Within DD-r²SCANH, tetragonal lithium cyanamide (Li2CN2) [#139] is found to have a computed band gap of 6.64 eV.

Within HSE, orthorhombic PbZn2SiN4 [#31] is found to have a computed band gap of 1.49 eV.

Within r²SCAN, hexagonal KTa3S6 [#189] is found to have a computed band gap of 0.00 eV.

Within an optimally tuned hybrid with spin-orbit coupling, orthorhombic lanthanum scandate is found to have a computed band gap of 6.38 eV. In the lab, LaScO3 (Pnma) shows a band gap of 6.0 eV (onset of optical conductivity).

orthorhombic ordered MgTe0.75S0.25 [#25] was studied in DD-r²SCANH with spin-orbit coupling, where its computed band gap equals 3.29 eV.

Within DD-r²SCANH with spin-orbit coupling, trigonal LiScSeS [#156] is found to have a computed band gap of 2.98 eV.

Within HSE, BaBi2O6 [P-31m] is found to have a computed band gap of 2.81 eV. Measurements on it find an optical gap of 1.93 eV (diffuse reflectance).

tetragonal digallium pentatelluride (Ga2Te5) [#87] was studied in DD-RSH-CAM with spin-orbit coupling, where its computed band gap equals 1.48 eV. Experimentally, Ga2Te5 (I4/m) has a smallest direct gap of 1.36 eV (film, optical absorption corrected for scattering).

hexagonal FeInO3 was studied in HSE, where its computed band gap equals 3.09 eV.

Within HSE, magnesium aluminate spinel [#227] is found to have a computed band gap of 7.18 eV.

Within HSE, fergusonite erbium niobate (remark: 4f levels left out) is found to have a computed band gap of 5.23 eV.

orthorhombic dicalcium germanide was studied in DD-RSH-CAM with spin-orbit coupling, where its computed band gap equals 0.64 eV.

Within r²SCAN, orthorhombic MnPd4 [#65] is found to have a computed band gap of 0.00 eV.

tetragonal Ti4Fe [#87] was studied in r²SCAN+rVV10, where its computed band gap equals 0.00 eV.

Within G0W0 with spin-orbit coupling, orthorhombic BaH(OH) [#62] is found to have a computed band gap of 6.06 eV.

BaMg2Cl6 [P-31m] was studied in an optimally tuned hybrid with spin-orbit coupling, where its computed band gap equals 9.11 eV.

Within r²SCAN+rVV10, orthorhombic tin monosulfide (SnS) [#63] is found to have a computed band gap of 0.00 eV. Experiment gives SnS (phase not stated) a band gap of 1.11 eV (77 K, optical absorption).

scheelite-type calcium molybdate [#88] was studied in PBE0, where its computed band gap equals 5.84 eV. As measured, it has a band gap of 4.76 eV (single crystal, optical absorption edge).

monoclinic Y2Ni [#12] was studied in r²SCAN, where its computed band gap equals 0.00 eV.

Within r²SCAN, SmScSi [I4/mmm] (remark: 4f levels left out) is found to have a computed band gap of 0.00 eV.

Within HSE, orthorhombic strontium lutetium oxide (SrLu2O4) [#62] is found to have a computed band gap of 5.30 eV.

Within HSE, hexagonal ScAl3C3 [#194] is found to have a computed band gap of 0.75 eV.

Within HSE, orthorhombic Ni2MnIrO8 [#65] is found to have a computed band gap of 0.00 eV.

rhombohedral YBiO3 [#161] was studied in r²SCANh, where its computed band gap equals 4.31 eV. Experimentally, YBiO3 (defective fluorite-type cubic, Fm-3m) has a smallest direct gap of 3.6 eV (film, spectroscopic ellipsometry and optical transmission).

Within HSE, InSe [I4/mmm] is found to have a computed band gap of 0.09 eV. Experimentally, InSe (layered) has a band gap of 1.29 eV (indirect).

Within HSE, orthorhombic BiSbTe [#62] (remark: without spin-orbit coupling) is found to have a computed band gap of 0.26 eV.

Within HSE, cubic Rb3YF6 [#225] is found to have a computed band gap of 7.91 eV.

hexagonal ordered GaTe0.25Se0.75 [#186] was studied in HSE, where its computed band gap equals 1.44 eV.

Within HSE, orthorhombic Sr2La2O5 [#63] is found to have a computed band gap of 4.53 eV.

Within HSE, CrNbO4 [C2/m] is found to have a computed band gap of 3.91 eV. In the lab, CrNbO4 (alloy, P42/mnm) shows a band gap of 2.39 eV (UV-vis diffuse reflectance).

tetragonal BaSe2S [#113] was studied in HSE, where its computed band gap equals 1.93 eV.

Within HSE06+D3, rhombohedral gallium(III) sulfide (Ga2S3) [#166] is found to have a computed band gap of 0.86 eV. Measurements on Ga2S3 (Cc) find a band gap of 3.2 eV.